{"formula": "MoNbS2Se2", "sg": "Cm, No. 8", "xc": "r2SCAN+D3(BJ)", "formation energy [eV atom⁻¹]": -1.01}
{"formula": "Ba2SiTe4", "sg": "P21/m", "xc": "rVV10", "remark": "doubtful: it includes the strain energy of another functional's geometry", "formation energy [eV atom⁻¹]": -1.03}
{"formula": "AgFeRh4AlGa", "sg": "I-4m2", "xc": "hybrid DFT (HSE06)", "remark": "doubtful: it includes the strain energy of another functional's geometry", "formation energy [eV atom⁻¹]": -0.66}
{"formula": "Zn4La", "sg": "Cmcm, No. 63", "xc": "hybrid DFT (HSE06)", "remark": "doubtful: it includes the strain energy of another functional's geometry", "formation energy [eV atom⁻¹]": -0.35, "experiment": "formation enthalpy -162 kJ/mol (give or take 0.031, at 298 K, by solution calorimetry in tin)"}
{"formula": "TiNbSe", "sg": "P4/nmm", "xc": "MS-B86bl", "remark": "doubtful: it includes the strain energy of another functional's geometry", "formation energy [eV atom⁻¹]": -0.74}
{"formula": "Al3Ir2Ca2", "sg": "C2/m, No. 12", "xc": "r2SCAN+rVV10", "formation energy [eV atom⁻¹]": -0.74}
{"formula": "NbW2TiO8", "sg": "Cmm2, No. 35", "xc": "OFR2", "remark": "doubtful: it includes the strain energy of another functional's geometry", "formation energy [eV atom⁻¹]": -2.42}
{"formula": "NiCa2", "sg": "Cmcm, No. 63", "xc": "DFT-PBEsol", "formation energy [eV atom⁻¹]": -0.07}
{"formula": "Ru6WMoGe8", "sg": "R3, No. 146", "xc": "hybrid DFT (HSE06)", "remark": "doubtful: it includes the strain energy of another functional's geometry", "formation energy [eV atom⁻¹]": -0.28}
{"formula": "GaAuZr", "sg": "Pnma, No. 62", "xc": "SOGGA", "remark": "doubtful: it includes the strain energy of another functional's geometry", "formation energy [eV atom⁻¹]": -0.68}
{"formula": "Sr2LaTe3", "sg": "P-3m1", "xc": "r2SCAN+SOC", "remark": "doubtful: it includes the strain energy of another functional's geometry", "formation energy [eV atom⁻¹]": -1.94}
{"formula": "Al4SbTe3", "sg": "I4/mmm", "xc": "DFT (r2SCAN)", "formation energy [eV atom⁻¹]": -0.18}
{"formula": "MgAl2S4", "sg": "I-42m", "xc": "TM", "formation energy [eV atom⁻¹]": -1.22}
{"formula": "HgCsBrCl2", "sg": "P2_1/m, No. 11", "xc": "DFT (r2SCAN)", "formation energy [eV atom⁻¹]": -1.35}
{"formula": "Ga2In6As4SbP3", "sg": "Fmm2, No. 42", "xc": "MACE-MPA-0 (machine-learned potential)", "formation energy [eV atom⁻¹]": -0.24}
{"formula": "ZrHf3S8", "sg": "R-3m, No. 166", "xc": "SevenNet-l3i5+D3(BJ) (machine-learned potential)", "formation energy [eV atom⁻¹]": -1.68}
{"formula": "InTlSrBaI6", "sg": "R3, No. 146", "xc": "DFT (LDA)", "formation energy [eV atom⁻¹]": -1.51}
{"formula": "Sn2Si3Ge", "sg": "P2_1, No. 4", "xc": "mBEEF", "remark": "doubtful: it includes the strain energy of another functional's geometry", "formation energy [eV atom⁻¹]": 0.30}
{"formula": "Ti5MnIr6", "sg": "P2/m", "xc": "DFT-PBEsol", "remark": "not the ground state", "formation energy [eV atom⁻¹]": -0.76}
{"formula": "InAt3", "sg": "C2/m, No. 12", "case": "atomically thin sheet, number of layers: 1", "xc": "rVV10", "formation energy [eV atom⁻¹]": -0.39}
{"formula": "Cd4LaGd3Pd8", "sg": "Pm-3m", "xc": "MACE-MPA-0 (machine-learned potential)", "formation energy [eV atom⁻¹]": -0.69}
{"formula": "MnSrTeO6", "sg": "P312, No. 149", "xc": "DFT (r2SCAN)", "formation energy [eV atom⁻¹]": -2.05}
{"formula": "Ag3RbSe2", "sg": "C2/m, No. 12", "xc": "SCAN+rVV10", "remark": "doubtful: it includes the strain energy of another functional's geometry", "formation energy [eV atom⁻¹]": -0.47}
{"formula": "NbLiSO", "sg": "C2/m, No. 12", "xc": "SOGGA", "remark": "doubtful: it includes the strain energy of another functional's geometry", "formation energy [eV atom⁻¹]": -1.78}